compound & symmetry & case & experiment & method & remark & calculated E_gap [eV] \\
\hline
zinc-blende GaAs & F-43m & - & band gap 1.42 eV (zincblende, 300 K, spectroscopic ellipsometry) & HSE06 & - & 1.4 \\
W3Zn & Pm-3n & on the lattice of Nb3Zn & - & PBEsol & - & 0.0 \\
rhombohedral Ge1 Mo1 Te3 & #148 & - & - & TM & - & 0.0 \\
orthorhombic Ca2 Cu1 N2 Pd1 & #47 & - & - & HSE06 & - & 0.0 \\
trigonal Al3 As2 Ga3 N4 & #156 & - & - & HSE12 & - & 0.0 \\
hexagonal tellurium trioxide & #182 & - & TeO3 (VF3-type rhombohedral (phase I, beta-TeO3), R-3c): band gap 3.25 eV (powder) & PBEsol & doubtful: two programs disagree under PBEsol & 0.2 \\
orthorhombic Hf2 Ti1 & #65 & - & - & HSE06 & - & 0.0 \\
MgCdTe2 & P-4m2 & -1.2% biaxial strain in the (001) plane & - & PBEsol & - & 1.4 \\
trigonal Mg2 S1 Te1 & #156 & under uniaxial strain of -2% in the [0001] direction & - & WC & - & 1.6 \\
tetragonal Se1 Te1 Zn2 & #122 & - & ZnSe0.5Te0.5 (alloy, F-43m): band gap 2.12 eV & WC & - & 1.0 \\
ε-cobalt monosilicide & - & +3% strain along [111], no Poisson relaxation & - & HISS & - & 0.0 \\
TaZr2TiN4 & Cmmm & - & - & PBEsol & - & 0.0 \\
MoZn8 & I4/mmm & on the lattice of MoPd8 & - & HSE06 & - & 0.0 \\
monoclinic Cd1 I1 O2 Sb1 & #11 & - & - & r2SCAN & - & 1.8 \\
tetragonal Ba2 Cl1 Ga1 O3 & #129 & - & - & evGW0@r²SCAN & - & 3.6 \\
B-tantalum pentoxide & - & under 6 GPa pressure & Ta2O5 (phase not stated) at ambient pressure: band gap 4.2 eV (300 K) & HSE06 & - & 4.9 \\
Mg2BiSbO6 & R-3 & - & - & DSH & - & 4.9 \\
cubic Ir1 Ta2 Ti1 & #225 & - & - & r2SCAN & - & 0.0 \\
hexagonal Bi1 P1 Sc2 & #194 & under 2 GPa pressure & - & HSE06 & - & 0.0 \\
Pt2P3N & P21 & -1.5% uniaxial strain along [010] & - & PBE0 & - & 1.4 \\
Rh3Ge2 & P-3m1 & - & - & optB88-vdW & - & 0.0 \\
orthorhombic Al3 As3 In1 P1 & #25 & - & - & GW (G0W0@PBEsol) & - & 1.8 \\
triclinic Rb2 Se3 Si1 & #2 & - & - & HSE06 & - & 3.0 \\
rock-salt indium nitride & #225 & shear strain of +2.25% between the [110] and [001] directions & unstrained InN (P63mc): band gap 0.7 eV (photoluminescence) & HSE12+SOC & - & 1.4 \\
orthorhombic Lu2 S2 Te1 & #71 & - & - & LC-ωPBE & - & 6.9 \\
orthorhombic C1 N1 Ti1 W1 & #31 & - & - & HSEsol & - & 0.0 \\
Ca4Pd4LiZn & C2/m & - & - & r2SCAN & - & 0.0 \\
Ruddlesden–Popper K2SrTa2O7 & - & - & optical gap 3.8 eV (roughly, at an unstated temperature, by diffuse reflectance, on a powder) & r²SCAN+SOC & - & 2.6 \\
CsMgAuSe2 & Cmme & - & - & TASK & - & 3.6 \\
rhombohedral Au1 Ga1 Sr1 Zn1 & #160 & - & - & r2SCAN & - & 0.0 \\
rhombohedral Cl1 Cs1 F2 & #166 & - & - & r²SCANh & - & 5.1 \\
tetragonal Al1 Ga4 N5 & #119 & under 2 GPa pressure & Al0.2Ga0.8N (alloy, P63mc): optical gap 3.88 eV (film, 298 K, n-type, on sapphire, transmission cut-off near 320 nm, optical transmission) & HSE06 & - & 3.5 \\